Simulation summary

[r2SCAN] cubic FeH₃ in Pm3̄m, #221: θ_D from elastic constants = 1033 K
[LDA] rhombohedral CsH₅Tl₄ in R3̄m, #166: mean density of states in a window of roughly ±0.2 eV centred on E_F = 0.148 states/eV per atom
[PBEsol] Au in Im-3m: mean atomic volume = 17.0 Å^3/atom; vs lab value: Au (Fm-3m): volume = 16.96 Å³/atom (diffraction)
[LDA] Al3GaO4 in C2: calculated energy band gap = 2.25 eV
[r2SCAN] trigonal F₆GeLiRb in P312, #149: enthalpy of formation = -2.99 eV/atom
[r2SCAN] orthorhombic Al₆HfTiTl₄ in Fmm2, #42: mean atomic volume = 20.7 Å^3/atom
[PBEsol] hexagonal Ga₃Ru₂Ti₃ in P6̄2m, #189: mean atomic volume = 15.3 Å^3/atom
[r2SCAN] monoclinic AgAu₂CuNi₄Pb₈ in C2/m, #12, at 3 GPa: calculated energy band gap = 0.00 eV
[HSE06] cubic BiMnO₃ in Pm3̄m, #221: net magnetic moment μ = 0.78 Bohr magnetons per atom; vs lab value: BiMnO3 (monoclinic perovskite, C2/c): saturation moment per atom = 0.78 μB (ceramic, 5 K, magnetization)
[AM05] Ga2TeSe2 in P1: conduction-band effective mass = 0.15 m_e
[mBJ] tetragonal BeFeSi in I4mm, #107: conduction-band effective mass = 1.48 m_e
[PBEsol] orthorhombic GeO₄Sr₂ in Fddd, #70, under uniaxial strain of +1.6% in the [100] direction, other dimensions fixed (remark: doubtful): harmonic average of the effective mass of holes over crystal directions = 1.865 m_e